First-principles data

* PtNi7 (P-6m2, #187), +0.5% uniaxial strain along [11-20]: HSE06 (remark: doubtful: the cell isn't fully relaxed) average volume per atom 12.3 Å^3/atom
* WRu (Pm-3m, #221): LDA average volume per atom 14.5 Å^3/atom
* VPdCoNi (Pmmm, #47): LDA average volume per atom 11.5 Å^3/atom
* Fe2Co2Ga (R-3m, #166): PET-OMat-S (machine-learned potential) average volume per atom 11.8 Å^3/atom
* Sc6AlN7 (I4/mmm, #139), at 4.5 GPa: PET-OMat-S (machine-learned potential) average volume per atom 10.9 Å^3/atom
* CO2 (Pa-3, #205): LDA average volume per atom 12.4 Å^3/atom; vs experiment: volume = 14.82 Å³/atom (150 K, diffraction)
* K2Li4UO6 (P-3m1, #164): MACE-MPA-0 (machine-learned potential) average volume per atom 14.3 Å^3/atom; vs experiment: volume = 13.64 Å³/atom (diffraction)
* LiAs3O8 (C2/m, #12), +1.5% biaxial strain in the (001) plane: CHGNet 0.3.0 (machine-learned potential) average volume per atom 12.4 Å^3/atom
* GeSb2S4 (I-4m2): PBEsol average volume per atom 22.4 Å^3/atom
* Mg3Nb6O11 (P-3m1, #164), -2.25% biaxial strain in the (0001) plane: r2SCAN average volume per atom 11.5 Å^3/atom; vs experiment: unstrained Mg3Nb6O11 (P-3m1): volume = 11.80 Å³/atom (diffraction)
* HfTi3Si2C6 (P3m1, #156): r2SCAN average volume per atom 12.6 Å^3/atom
* SrRuTeO6 (P-31m): N12 average volume per atom 14.3 Å^3/atom
* Rh5RuAl6 (Cmmm, #65): WC average volume per atom 13.3 Å^3/atom
* A15 V3Ga (Pm-3n, #223): MACE-MPA-0 (machine-learned potential) average volume per atom 13.7 Å^3/atom
* Cd2SnO4 (Fddd, #70): r2SCAN+D3(BJ) average volume per atom 14.4 Å^3/atom; vs experiment: Cd2SnO4 (Pbam): volume = 12.51 Å³/atom (diffraction)
* NbW2Pt2Al4 (C222, #21), at 2 GPa: HSE06 average volume per atom 15.3 Å^3/atom